Simulation summary

We ran GGA-PBE on a 2D slab of WS<sub>2</sub> (tungsten disulphide) and found that its ionization potential is 5.70 eV.
We ran GGA-PBE on In substituting for Cd (site 4 of 5) in Cd5HgS2Se4 in P3m1 (5% In) and found that its lattice constant a is 4.345 Å, its lattice constant c is 21.26 Å, its mean distance from the doped site to its 4 nearest neighbours is 2.643 Å and its change in volume per atom is 0.853 %.
We ran HSE06@PBE on the (001) surface plane of rock-salt caesium chloride (slab thickness = 10.3 Å) and found that its theoretical smallest direct gap is 5.949 eV. In experiments on bulk CsCl (Pm-3m), the band gap is 8.3 eV.
When Sn<sub>2</sub>Pb<sub>6</sub>Se<sub>5</sub>S<sub>3</sub> in Pm is calculated with PET-OMat-S (machine-learned potential), the volume is 28.5 Å³/atom.
When Si substituting for P (next to 4 Al) in InAl2P2As in P3m1 (1 in 8) is calculated with GGA-PBEsol, the substitution energy is 2.04 eV.
When Y<sub>2</sub>VPO<sub>8</sub> in I-4m2 is calculated with GGA-PBEsol, the formation energy is -3.14 eV/atom.
We ran PBE+D3(BJ) on a 2D slab of 2H-WSSe in P6<sub>3</sub>mc (number of layers: 3) and found that its cleavage energy is 0.67 J/m2.
We ran MACE-MPA-0 (machine-learned potential) on Fe<sub>2</sub>ScIn<sub>3</sub>S<sub>8</sub> in R-3m and found that its transverse speed of sound in a polycrystal is 2.579 km/s and its elastic Debye temperature is 309.9 K.